Simulation summary

* PbAu$_2$O$_4$ (#88): PW91 (remark: doubtful: the gap is so narrow that the bands may be inverted) m$_h$* (harmonic average over directions) 2.268 m_0
* Li3Al2 (R-3m), +1% biaxial strain in the (0001) plane: PBEsol cell parameter a 4.486 Å, cell length c 14.10 Å, density ρ 1.517 g/cm3, average nearest-neighbour interatomic distance 2.742 Å, longest Li bond length in the first coordination shell 3.248 Å, strain component in the direction normal to (0001) -0.067 %; vs experiment: unstrained Li3Al2 (R-3m): a = 4.482, c = 14.18 Å (powder X-ray diffraction)